- chalcopyrite Sb$_{2}$SiZn: HSE06 computed direct gap E$_{g}$,dir 1.291 eV
- ferroelectric orthorhombic hafnium oxide, +1% (100) biaxial strain: HSE06 computed direct gap E$_{g}$,dir 6.311 eV; vs experiment: unstrained HfO2 (monoclinic, P21/c): smallest direct gap = 5.61 eV (powder, 300 K, diffuse reflectance)
- rock-salt cadmium sulfide [Fm$\bar{3}$m], +1% (111) biaxial strain: HSE06 computed direct gap E$_{g}$,dir 2.595 eV; vs experiment: unstrained CdS (hexagonal, P63mc): band gap = 2.42 eV
- BiLiS$_{2}$ [R$\bar{3}$m], +1.5% (0001) biaxial strain: evGW@r2SCAN computed direct gap E$_{g}$,dir 2.155 eV